First-principles data

[r2SCAN + SOC] AgPdRhO4 (space group Imma): valence-band spin-splitting energy = 0.00 meV, valence-band spin-splitting strength αv = 0.00 eV Å, spin splitting of the conduction band = 0.00 meV, spin-splitting strength α in the conduction band = 0.00 eV Å
[r2SCAN] orthorhombic Y₂ScRuGa₃Ge₂ (space group Amm2): 400–700 nm absorption cross section per volume of a sphere in water in the small-particle limit = 8.8 μm²/μm³, 700–1350 nm absorption cross section per volume of a sphere in water in the small-particle limit = 3.2 μm²/μm³
[r2SCAN] rhombohedral Ag₃Sc₃TiS₈ (space group R-3m): band gap pressure coefficient = -34.9 meV/GPa, calculated dE_g/d ln V = 2.34 eV, calculated direct-gap volume deformation potential aV = 2.44 eV, B = 67.0 GPa
[r2SCAN+U] hexagonal cerium carbonate fluoride (Ce(CO₃)F) (space group P-62c): bulk modulus K = 111 GPa
[r2SCAN] tetragonal TiNb₄C₄ (space group I4/m): bulk modulus K = 233 GPa
[r2SCAN] tetragonal FeNiRh₂ (space group I4/mmm): plasma energy = 4.05 eV, rms electron group velocity at EF = 3.58 ×10⁵ m/s, ρλ = 11.7 ×10⁻¹⁶ Ω m², smallest intraband plasma frequency = 3.32 eV, largest principal value of ωp = 4.37 eV, resistivity–mean free path product along the best axis = 10.4 ×10⁻¹⁶ Ω m²
[r2SCAN] orthorhombic Mg₅Au (space group Cmcm): g(EF) = 0.37 per eV per atom
[r2SCAN] orthorhombic Sc₄ZnGaO (space group Cmcm): CIE L* = 76, a* = 2, CIELAB b* = 2, CIELAB chroma C* = 3
[r2SCAN+U] cubic Ba₂YCrO₆ (space group Fm-3m): net magnetic moment μ = 0.1 μ_B/atom
[r2SCAN] orthorhombic GdMoC₂ (space group Pnma): C44 = 113 GPa, C55 = 132 GPa, C66 = 116 GPa
[r2SCAN+rVV10 shifted to the HSE06 gap] trigonal KCaScCl₆ (space group P-31c): direct-transition absorption onset at α = 1 × 10⁴ cm⁻¹ = 5.85 eV, calculated excess of the optical onset over the energy gap = 0.02 eV, direct-transition absorption onset at α = 10 × 10⁴ cm⁻¹ = 5.86 eV, direct-transition absorption coefficient α(589 nm) = 0.00 per μm, limiting efficiency of a 0.5-micrometre-thick solar cell based on the direct absorption spectrum = 0.0 %
[r2SCAN] LaCu2Ga (space group P63/mmc): R(450 nm) = 45 %, R(550 nm) = 59 %, R(633 nm) = 59 %, R(650 nm) = 59 %
[r2SCAN] tetragonal K₃NpO₂F₅ (space group I4₁/a): Np spin moment magnitude (with SOC) = 0.72 μ_B, net spin moment with SOC = 0.91 μB per formula unit
[r2SCAN+U] MnOF (space group C2): E_hull = 31 meV per atom, volumetric mass density = 4.60 g/cc
[r2SCAN+rVV10] orthorhombic Ba₂AlSb₂ (space group Ibam): unscreened Drude plasma frequency ħω_p = 2.29 eV, minimum unscreened plasma energy over polarizations = 2.01 eV, lowest volume plasmon energy Ep = 9.85 eV, solar absorptance αs (opaque) = 67 %, daylight transmittance of a 10 nm film = 48 %, bandwidth of hyperbolic dispersion = 0.00 eV
[r2SCAN+rVV10] monoclinic Ra₅GeBr₅ (space group C2/m): enthalpy of formation = -1.8 eV per atom
[r2SCAN] cubic CoScTe (space group F-43m): nearest-neighbour bond length d(Co–Sc) = 2.61 angstrom, nearest-neighbour bond length d(Co–Te) = 2.61 angstrom
[r2SCAN+rVV10] Cs3GeSe3 (space group C2/c): effective mass of electrons = 0.87 m_e
[r2SCAN] rhombohedral nickel subsulphide (Ni₃S₂) (space group R32): average Bader volume of Ni = 10.8 Å^3, average Bader volume of S = 16.6 Å^3
[r2SCAN] monoclinic Sr₂NdSbO₆ (space group P2₁/c): Sr-site Vzz = -5.08 ×10²¹ V/m², EFG asymmetry (Sr) = 0.11, absolute value of the nuclear quadrupole coupling constant of strontium = 37.4 MHz, highest ν_NQR(Sr) = 6.23 MHz, Sb-site Vzz = 1.19 ×10²¹ V/m², EFG asymmetry (Sb) = 0.98
[r2SCAN + SOC] LiMgPdSn-type MnCoNiGa: total spin magnetisation (μ₀M_spin) = 1.24 T; vs experiment: saturation moment per atom = 1.117 μB (5 K, SQUID magnetometry)
[r2SCAN+U] MnV2SbO8 (space group Cmmm): band gap pressure coefficient = 13.1 meV/GPa, calculated dE_g/d ln V = -3.06 eV, logarithmic derivative of the magnetic moment with respect to volume = 0.47, B = 233 GPa
[r2SCAN+rVV10] Ba5P2OSe (space group Cmc21): hole mass along the a-axis = 0.47 m_e, hole mass parallel to the c-axis = 0.84 m_e, hole effective mass along b = 1.5 m_e
[r2SCAN+rVV10 shifted to the HSE06 gap] C16H20AuN4NaO4S6 (space group P-1): index of refraction at 589 nm for light polarized 15° from the c-axis = 1.67, RI at 589 nm (vibration direction 16° from a) = 2.05, refractive index for 589 nm light polarised at an angle of 24° to the b-axis = 3.91